Simulation summary

compound, space group, case, method, remark, conduction band minimum below the vacuum level [eV], expt.
(110) Pb₅Se₄Te surface, "C2/m, #12", 8.2-Å-thick slab, PBE, -, 3.7, -
(110) AlSb surface, -, 8.7-Å-thick slab, PBEsol, -, 4.2, "electron affinity = 3.6 eV ((110) face, photoelectric threshold minus the band gap)"
SrAl₂Si₂, -, "(112̄0)-oriented slab, ca. 8 Å thick, in the ordered crystal's own setting", PBEsol, -, 3.3, -
Pb2SSe, Pmn21, "(100) surface, 4.3 Å film", LDA, -, 3.6, -
(001) monoclinic InGaO₃ surface, "C2/m, #12", 11.8-Å-thick slab, TPSS, -, 5.8, -
GaS, "R3̄m, #166", "ultrathin sheet, 1 ML", PBEsol+D3(BJ), -, 3.9, -
(110) SrCO₃ surface, "Pnma, #62", 8.4-Å-thick slab, PBEsol+D3(BJ), -, 1.5, -
Ge₂Sb₄Se₃Te₅, -, "neutral Te-site vacancy (site 1 of 5) in a sheet, 28-atom simulation cell", LDA, doubtful, 5.4, -
(101̄0) PbCdSSe surface, "P6₃mc, #186", 10.7-Å-thick slab, LDA, -, 4.2, -
(100) HfO₂ surface, "Pca2₁, #29", 10.4-Å-thick slab, PBEsol, -, 3.1, HfO2 (phase not stated): electron affinity = 2.7 eV
half-Heusler NbRuSb, F-43m, "(110) surface, 8.7 Å film", PBE, -, 4.1, -
ScGe₂SbS₅, "P3m1, #156", "ultrathin sheet, 1 ML", LDA, doubtful, 5.9, -